DFT results

Hf4CN3 in P-3m1, No. 164 by r²SCAN → modulus of elasticity in shear 167 GPa, Young's modulus 412 GPa
Pb15TiO17 in Pmm2, No. 25 by r2SCAN+rVV10 → modulus of elasticity in shear 22 GPa, Young's modulus 55 GPa
Ti2NbC2 in C2/c, No. 15 by r²SCAN → modulus of elasticity in shear 129 GPa, Young's modulus 317 GPa
LiGe3N4 in Pca21 by r2SCAN+rVV10 → modulus of elasticity in shear 87 GPa, Young's modulus 213 GPa
Bi4Te3S3 in R3m, No. 160 by r2SCAN+rVV10 → modulus of elasticity in shear 20 GPa, Young's modulus 49 GPa
NaSrLaZn3O6 in P212121, No. 19 by r²SCAN → modulus of elasticity in shear 48 GPa, Young's modulus 122 GPa
RhVO4 in Cc by r2SCAN+U → modulus of elasticity in shear 64 GPa, Young's modulus 170 GPa
barium nitride in R-3c, No. 167 by r2SCAN+rVV10 → modulus of elasticity in shear 10 GPa, Young's modulus 29 GPa
HfTiSi2Te2 in P4mm by r2SCAN+D4 → modulus of elasticity in shear 39 GPa, Young's modulus 92 GPa
LiYMgMoN4 in Pc, No. 7 by r²SCAN → modulus of elasticity in shear 30.4 GPa, Young's modulus 81.8 GPa
scheelite-type HfSiO4 in I41/a by r²SCAN → modulus of elasticity in shear 123 GPa, Young's modulus 319 GPa [experiment: HfSiO4 (I41/amd): Young's modulus = 297 GPa (powder, nanoindentation)]
Cu2Ti2GeO8 in C2/m, No. 12 by r2SCAN+U → modulus of elasticity in shear 64 GPa, Young's modulus 168 GPa